First-principles data

In7 Se20 Ta1 (P1) was studied in r2SCAN+rVV10, where its mass density equals 5.27 g/cm³, its E_compound − E_competing phases equals 102 meV atom⁻¹ and its cohesive energy equals 3.32 eV/atom.

Within r2SCAN+rVV10, KNaO (P4/nmm) is found to have an elongation of the Wulff polyhedron of 1, a flatness of the minimum-surface-energy crystal shape of 1.27, a weighted surface energy of the Wulff shape of 0.50 J/m^2, a 5 nm particle formation energy of -1.237 eV/atom and a Wulff shape sphericity Ψ of 0.903.

Within a search for surface states (r2SCAN), β-strontium orthosilicate (remark: may differ on a face or cut of like energy) is found to have a calculated band gap narrowing due to occupied surface states of 0.00 eV.

B16 Ca7 Ge1 O48 Zr8 (R3) was studied in DFT-r2SCAN, where its average volume per atom equals 11.4 Å3/atom.

Within r2SCAN+rVV10, cadmium indium telluride (R-3m) is found to have a total magnetic moment per atom of 0.00 μ_B/atom.

Within DFT-r2SCAN, Ag4Cu8RhP3S16 (Cm) is found to have a formation energy of -0.31 eV/atom.

Within r2SCAN+rVV10, Ag8 Cd4 Co1 S4 Se12 Sn3 (Cm) is found to have a total magnetic moment per atom of 0.10 μ_B/atom.

a C7 Ga1 Si4 V20(011) slab (Cmm2) was studied in DFT-r2SCAN, where its γ_surf equals 2.69 J/m^2.

Al2 Te5 (C2/m) was studied in G0W0 from r2SCAN (with r2SCAN's spin-orbit coupling added), where its calculated spin-orbit-corrected G0W0 minimum direct gap equals 1.75 eV and its calculated energy of the minimum direct gap above Eg in G₀W₀ with SO coupling equals 0.20 eV.

Measurements on CuScO2 (R-3m) find a volume of 12.75 Å³/atom (diffraction). Within DFT-r2SCAN, delafossite CuScO2 (R-3m) is found to have an average volume per atom of 12.7 Å3/atom.

The point defect V(Pd)× in Cd1 Pd3 (I4/mmm) was studied in r2SCAN with the RPA's correction, where its formation energy of a neutral Pd vacancy including the random phase approximation correction equals 1.31 eV.

Within r2SCAN+rVV10, Li2 S3 Sn1 (C2/c) is found to have an elongation of the Wulff polyhedron of 1, a flatness of the minimum-surface-energy crystal shape of 1.11, a surface area fraction of the dominant form on the equilibrium crystal shape of 41 %, a weighted surface energy of the Wulff shape of 0.548 J/m^2, a 5 nm particle formation energy of -0.986 eV/atom and a Wulff shape sphericity Ψ of 0.90.

AgHg2AlTe4 (I-42m) was studied in HSE06, intrinsic part, bands filled at 300 K, where its intrinsic spin Hall conductivity calculated with HSE06 equals -5 ħ/e S/cm and its HSE06 spin Hall conductivity with spin polarization parallel to the spin current equals 0 ħ/e S/cm.

Within r2SCAN+rVV10, Ba2 Ca1 P2 (P2_1/c) is found to have a formation energy of -1.31 eV/atom.

a Ge1 O8 Th3(103) slab (I-42m) was studied in DFT-r2SCAN, where its γ_surf equals 1.26 J/m^2.

Rh1 Ru6 Ta5 (Immm) (pH: 7) was studied in a Pourbaix diagram (r2SCAN, with tabulated energies of ions and oxides), where its thermodynamic driving force for aqueous decomposition at pH 7 and a potential of 1.23 V equals 5.23 eV/atom, its fraction of atoms, not counting oxygen and hydrogen, that pass into solution or the gas phase at pH 7 and a potential of 1.23 V equals 0.00 % and its V(O-containing solid products)/V(parent) at pH 7, E = 1.23 V equals 2.3.

Mg1 S5 Zn4 (I-4) was studied in r2SCAN+rVV10, where its mass density equals 3.72 g/cm³, its E_compound − E_competing phases equals 19 meV atom⁻¹ and its cohesive energy equals 3.48 eV/atom.

In experiments on TaN (phase not stated), the work function is 4.3 eV (film, approximate, gate metal). a tantalum nitride(10-10) slab (P6_3/mmc) was studied in DFT-r2SCAN, where its work function equals 3.30 eV.

Within DFT-r2SCAN, a Ga1 Mg1 O4 Sc1(10-17) slab (R3m) (remark: may be polar) is found to have a γ_surf of 1.64 J/m^2.

Cu2 Ni3 Se8 (C2/m) was studied in r2SCAN+rVV10, where its elongation of the Wulff polyhedron equals 1.06, its flatness of the minimum-surface-energy crystal shape equals 1.64, its surface area fraction of the dominant form on the equilibrium crystal shape equals 30 %, its weighted surface energy of the Wulff shape equals 0.56 J/m^2, its 5 nm particle formation energy equals -0.173 eV/atom and its Wulff shape sphericity Ψ equals 0.89.

Within DFT-r2SCAN, Cr1 Mg8 Pd40 Sb7 (I4/mmm) is found to have a bulk elastic modulus of 138 GPa.

Within DFT-r2SCAN, TlO(OH) (Pnma) is found to have an ε∞ (r2SCAN) of 5.49.

Within DFT-r2SCAN, RbU3O9 (P6/mmm) is found to have a mass density of 6.75 g/cm³, an E_compound − E_competing phases of 27 meV atom⁻¹, a cohesive energy of 6.51 eV/atom and a N(EF) of 0.95 per eV per atom.

Within r2SCAN+U, CuNi7Ta16O48 (P-1) (remark: the magnetic order is undecided) is found to have a total magnetic moment per atom of 0.01 μ_B/atom.